First-principles data

Zr₂NiP in P2₁/m
functional: r²SCAN
ΔHf: -0.92 eV atom⁻¹

Cs₂CuInCl₆ in R3̄m
functional: r2SCAN+rVV10
density: 4.05 g/cc
energy above the convex hull of competing phases: 14 meV per atom
atomization energy per atom: 3.34 eV atom⁻¹

SrGaBO4 in I-4
functional: HSE06
theoretical energy gap: 6.03 eV

TbCuSi in P6₃/mmc
functional: GGA-PBEsol
remark: 4f moments left out
net magnetic moment μ: 0.00 μB per atom
lab value: TbCuSi (AlB2 type, P6/mmm): saturation moment per atom = 2.43 μB

Co₂NiBe₅ in P4/mmm
functional: r²SCAN
B0: 183 GPa

BaMnP in P4/nmm
functional: r²SCAN
ΔHf: -0.92 eV atom⁻¹

Na3Fe2(PO4)3 in C2/c
functional: r²SCAN
density: 3.25 g/cc
energy above the convex hull of competing phases: 1 meV per atom
atomization energy per atom: 5.11 eV atom⁻¹

ErPt2 in Fd-3m
functional: GGA-PBE
ΔHf: -1.10 eV atom⁻¹
lab value: formation enthalpy = -323.3 kJ/mol (powder, direct synthesis calorimetry)

AgPdF₃ in Imma
functional: r²SCAN
volume: 14.0 A^3/atom

PaRuSb in F4̄3m
functional: r²SCAN
density: 10.76 g/cc
energy above the convex hull of competing phases: 88 meV per atom
atomization energy per atom: 5.73 eV atom⁻¹

Ti₂PS in P6₃/mmc
functional: GGA-PBE
modulus of rigidity: 82 GPa
elastic modulus: 204 GPa

MgGa₄ in I4/m
functional: GGA-PBE
density: 5.31 g/cc
energy above the convex hull of competing phases: 27 meV per atom
atomization energy per atom: 2.46 eV atom⁻¹
density of states at the Fermi energy: 0.39 per eV per atom

CdCrO₄ in Cmcm
functional: GGA-PBE
net magnetic moment μ: 0.00 μB per atom

perovskite ErScO₃
functional: GGA-PBE
volume: 12.3 A^3/atom

PdTe2I6 in P-1
functional: HSE06
theoretical smallest valence-to-conduction band separation at the same k-point: 1.90 eV

Li4NiFe3O8 in C2
functional: r²SCAN
atomization energy per atom: 4.79 eV atom⁻¹

NaFeO₂ in R3
functional: r2SCAN+U
max. atomic moment: 3.72 μ_B
μ_0M_s: 0.00 T
min(E_non-FM) − EFM: -247 meV per magnetic atom
lab value: NaFeO2 (R-3m): saturation moment per atom = 1.25 μB (in a saturating field, pulsed-field magnetization to 25 T); NaFeO2 (β, Pna21): ordered moment = 4.2 μB (for Fe, 290 K)

GaOBr in Pca21
functional: HSE06
theoretical energy gap: 3.30 eV

PbTiGeO5 in Aem2
functional: r²SCAN
ΔHf: -2.17 eV atom⁻¹

NaCaSbO₄ in P2/m, compare: mixture
functional: RPBE against the same mixture
RPBE reaction energy for formation from the competing phases: -1 meV per atom

FeGa₂Se₄ in P4̄2m
functional: r2SCAN+rVV10
max. atomic moment: 3.30 μ_B
μ_0M_s: 0.00 T
min(E_non-FM) − EFM: -14 meV per magnetic atom

TlAl2PS6 in I422
functional: r²SCAN
volume: 27.4 A^3/atom

Ba₂NiH₅ in I4mm
functional: r²SCAN
net magnetic moment μ: 0.00 μB per atom

K3(CO3)F in R-3c
functional: r²SCAN
high-frequency dielectric constant ε∞ (r2SCAN): 2.20

Bi2Ti4O11 in C2/m
functional: r²SCAN
density: 6.29 g/cc
energy above the convex hull of competing phases: -2 meV per atom
atomization energy per atom: 5.96 eV atom⁻¹
lab value: Bi2Ti4O11 (C2/c): density = 6.1 g/cm³ (single crystal, pycnometric)

CeFe₃Pd₁₂ in R3̄m
functional: r²SCAN
volume: 15.2 A^3/atom

MnO in Pm3̄n
functional: r2SCAN+U
density: 3.61 g/cc
energy above the convex hull of competing phases: 101 meV per atom
lab value: MnO (cubic, Fm-3m): density = 5.37 g/cm³ (298 K)

CsLuS2 in R-3m
functional: r2SCANh
ΔHf: -2.12 eV atom⁻¹

Ca₂FeH₆ in Fm3̄m
functional: GGA-PBE
volume: 9.6 A^3/atom

LiFeSn in P4/nmm
functional: GGA-PBEsol
max. atomic moment: 1.87 μ_B
μ_0M_s: 0.00 T
magnitude of the spin polarisation P at the Fermi energy: 0.0 %
min(E_non-FM) − EFM: -6 meV per magnetic atom

HfGeTe₄ in Cmc2₁
functional: GGA-PBE
density: 6.59 g/cc
energy above the convex hull of competing phases: -7 meV per atom
atomization energy per atom: 3.76 eV atom⁻¹
lab value: density = 7.35 g/cm³ (orthorhombic, 113 K, X-ray density)

CsHIF₇ in P1̄
functional: GGA-PBE
ΔHf: -1.91 eV atom⁻¹